DFT results

Compound; Symmetry; Case; lab value; Functional; Remark; Result
ordered PtNiGe0.5Si1.5; No. 6; +0.8% equibiaxial strain in (100); -; DFT (PBEsol); -; "density of states within about 0.2 eV of the Fermi level 0.349 states/eV per atom; mean in-plane stress, positive in tension 1.837 GPa"
CaHgFe4O8; R3m; -; -; DFT (PBE); -; "density 5.862 g/cm³; mean distance to the nearest neighbour 1.989 Å; lattice constant a 6.007 Å; lattice constant c 16.10 Å; mean distance from the Hg site to its 4 nearest neighbours 2.211 Å"
Ni; No. 139; -; Ni (Fm-3m): ordered moment 0.62 μB (for Ni, neutron scattering); DFT (PBEsol); -; "density of states within about 0.2 eV of the Fermi level 1.392 states/eV per atom; mean Fermi velocity 3.231 10⁵ m/s; spin polarisation near the Fermi level -66.97 %; largest spin moment on one atom 0.630 μB"
hcp Al; -; -0.8% equibiaxial strain in (0001); -; MEAM (force field); -; lowest optical phonon at the zone centre (negative if imaginary) 118.6 cm⁻¹
ordered Cs1.5Rb0.5LiInBr6; No. 160; -; -; PET-MAD-S 1.6 (machine-learned potential); -; lowest optical phonon at the zone centre (negative if imaginary) -25.62 cm⁻¹
AlCoY2O6; No. 25; constrained to the Bi2CoAlO6 lattice; -; r2SCAN+rVV10; -; largest spin moment on one atom 3.013 μB
PtPdTe2; No. 47; -; -; PET-OMat-S (machine-learned potential); -; volume 27.4 Å³/atom
antifluorite Be2C; -; uniaxially strained by -2.25% along [111], zero transverse strain; -; DFT (PBE); -; calculated band gap 1.11 eV
ScBi2FeO6; R3; -1% biaxial strain in the (0001) plane; -; DFT (PBE); -; strain normal to the (0001) plane 0.688 %
AgInO; No. 67; -; -; PW91; -; energy of formation -0.37 eV/atom
Al3PAs2; P3m1; -; -; PET-MAD-S 1.6 (machine-learned potential); -; volume 22.1 Å³/atom
PbMg; No. 51; +2% [010] uniaxial strain; -; PET-OMat-S (machine-learned potential); -; volume 26.6 Å³/atom
BiK3SbCl9; No. 156; -; -; DFT (PBEsol); doubtful: it includes the strain energy of another functional's geometry; energy of formation -1.42 eV/atom
Ga; No. 225; -; -; DFT (PBE); -; density of states within about 0.2 eV of the Fermi level 0.417 states/eV per atom
InBAsP; Pmn21; -; -; DFT (PBE); -; calculated smallest direct gap 0.235 eV
ordered Hf0.25Zr0.5Ti0.25O2; No. 8; +2.25% [100] uniaxial strain; -; DFT (PBE); -; volume 13.8 Å³/atom
Si; -; 2D sheet; -; PBE+D3(BJ); -; work function 4.79 eV
CSn2N4; No. 6; -; -; DFT (PBEsol); doubtful: the gap is so narrow that the bands may be inverted; hole mass (harmonic mean over directions) 1.387 m_e
TaHgO3; No. 221; -; -; SCAN; -; density of states within about 0.2 eV of the Fermi level 0.300 states/eV per atom
CaCdC2O6; R-3; -; -; WC; -; hole mass (harmonic mean over directions) 2.086 m_e
Ba2HfPbO6; P4/mmm; at 2.5 GPa; -; PET-OMAD-S (machine-learned potential); -; volume 14.8 Å³/atom
PbGa2O4; Cc; +0.75% biaxial strain in the (001) plane; -; DFT (PBE); -; "longest distance from Pb to its first shell of neighbours 2.438 Å; strain normal to the (001) plane -0.450 %"
zinc-blende CdSe; No. 216; -; "CdSe (F-43m): Young's modulus 53 GPa (film, on GaSb (211)B substrate, nanoindentation); CdSe (P63mc): shear modulus 15 GPa (polycrystal, 298 K)"; DFT (PBE); -; "shear modulus (Hill average) 14.84 GPa; Young's modulus (Hill average) 40.14 GPa; elastic constant C11 56.94 GPa; elastic constant C12 39.74 GPa; elastic constant C44 21.37 GPa"
ScBN2; No. 156; -; -; DFT-LDA; -; calculated band gap 2.17 eV